SiGe in P-6m2 | Tersoff (force field) | volume: 21.3 Å3/atom
PdCo3Si8 in Cmmm | GFN1-xTB (tight binding) | volume: 14.4 Å3/atom
AlN, sheet, -0.8% uniaxial strain along a shortest lattice vector | GGA-PBEsol | ionization energy: 5.42 eV
Sc3LaN in Pm-3m | GGA-PBEsol (remark: doubtful: it includes the strain energy of another functional's geometry) | ΔHf: -0.65 eV/atom
ScMnO3 in R-3c | GGA-PBE | ΔHf: -2.44 eV/atom
Si2GeN4 in P2_1/m, -1% uniaxial strain along [010] | HSE06@PBE | computed lowest direct bandgap: 5.400 eV
Y6ScInN8 in R-3m, -2% biaxial strain in the (10-10) plane | GGA-PBEsol | volume: 13.3 Å3/atom
ordered GaP0.75As0.25 in P-4m2 | DFT-LDA | volume: 20.2 Å3/atom
YScTa2O8 in P2, +0.75% biaxial strain in the (010) plane | r2SCAN meta-GGA | a-axis length: 5.011 Å | unit-cell parameter b: 5.644 Å | lattice parameter c: 5.240 Å | ρ: 7.000 g/cm3 | mean nearest-neighbor separation: 1.973 Å | minimum first-shell coordination distance d_min of O: 1.891 Å
RbCd2AsSe in I-4m2 | MACE-MPA-0 (machine-learned potential) (remark: without LO-TO splitting) | highest phonon wavenumber at q = 0 (without LO–TO splitting): 179 cm⁻¹
NbWMo2S8 in Pmm2, -1% uniaxial strain along [100] | GFN1-xTB (tight binding) | computed E_gap: 0.00 eV
GaY2N3 in P3m1 | GGA-PBEsol | mh* (harmonic average over directions): 2.271 mₑ
Pt3Cd3In2 in Pmm2 | GGA-PBEsol | D(E) averaged from about 0.2 eV below to about 0.2 eV above EF: 0.331 states/eV per atom
Cr2WMoN4 in P3m1, -3% biaxial strain in the (0001) plane | GGA-PBE | a-axis length: 2.715 Å | lattice parameter c: 11.06 Å | ρ: 10.34 g/cm3 | mean nearest-neighbor separation: 2.064 Å | minimum first-shell coordination distance d_min of W: 2.104 Å | longest W bond length in the first coordination shell: 2.108 Å
ordered MgS0.5Se0.5 in P-4m2 | GW (G0W0 from PBE) | computed lowest direct bandgap: 4.275 eV
Zn3S2Se in P3m1, +3% biaxial strain in the (0001) plane | r2SCAN meta-GGA | CBM effective mass: 0.17 mₑ
Pb3SnTi2O9 in P-3m1 | GGA-PBE | mean nearest-neighbor separation: 2.114 Å | a-axis length: 5.682 Å
ZrGeO4 in Pmn2_1 | GGA-PBE | mh* (harmonic average over directions): 1.887 mₑ
GdCuSn in P6_3mc, +1% uniaxial strain along [1-100] | GGA-PBE | a-axis length: 4.605 Å | lattice parameter c: 7.375 Å | ρ: 8.377 g/cm3 | mean nearest-neighbor separation: 2.803 Å | minimum first-shell coordination distance d_min of Cu: 2.718 Å | longest Cu bond length in the first coordination shell: 3.059 Å [measured: unstrained GdCuSn (P63mc): a = 4.533, c = 7.373 Å (polycrystal, 295 K, powder X-ray diffraction)]
BaPtSi in P2_13 | r2SCAN meta-GGA | D(E) averaged from about 0.4 eV below to about 0.4 eV above EF: 0.251 states/eV per atom
ordered Hf0.5Ti0.5S2 in P-3m1, +2% biaxial strain in the (0001) plane | GW (G0W0 from PBE) | computed lowest direct bandgap: 1.250 eV
PbBi2Te4, sheet | HSEsol | computed lowest direct bandgap: 1.568 eV
VAl5 in R-3c | PET-MAD-S 1.6 (machine-learned potential) (remark: without LO-TO splitting) | highest phonon wavenumber at q = 0 (without LO–TO splitting): 404 cm⁻¹
GeSi4 in R3m, +1% biaxial strain in the (10-10) plane | mBJ | mh* (harmonic average over directions): 0.232 mₑ
Ga3PAs2 in P3m1, +1.5% biaxial strain in the (0001) plane | GGA-PBE | a-axis length: 4.065 Å | lattice parameter c: 9.751 Å | ρ: 4.640 g/cm3 | mean nearest-neighbor separation: 2.449 Å | minimum first-shell coordination distance d_min of P: 2.390 Å | longest P bond length in the first coordination shell: 2.459 Å
Mn3Co3Pt2 in P4mm, -2.4% uniaxial strain along [110] | GGA-PBE (remark: not the ground state) | a-axis length: 3.739 Å | lattice parameter c: 7.565 Å | ρ: 11.49 g/cm3 | mean nearest-neighbor separation: 2.559 Å | minimum first-shell coordination distance d_min of Mn: 2.604 Å | longest Mn bond length in the first coordination shell: 2.817 Å
CaHgPbSe3 in P-6 | GGA-PBEsol | computed lowest direct bandgap: 0.686 eV
Ag2TaSbO6 in R-3 | HSE06@PBE | computed E_gap: 3.40 eV
FeO in Fm-3m, +2% biaxial strain in the (001) plane | r2SCAN meta-GGA | magnetization M: 2.00 Bohr magnetons per atom
WMoTe4 in P21/m, +2.4% uniaxial strain along [100] | PBE+D3(BJ) | a-axis length: 6.448 Å | unit-cell parameter b: 3.446 Å | lattice parameter c: 13.26 Å | ρ: 8.943 g/cm3 | mean nearest-neighbor separation: 2.730 Å | minimum first-shell coordination distance d_min of Te: 2.692 Å
Ti2W2MoS10, free-standing 2D crystal, on the lattice of Nb2W2MoS10 | HSE06 hybrid DFT | computed lowest direct bandgap: 0.476 eV
Y2Sc3AlN6 in Cm | revTPSS (remark: doubtful: the gap is so narrow that the bands may be inverted) | CBM effective mass: 0.20 mₑ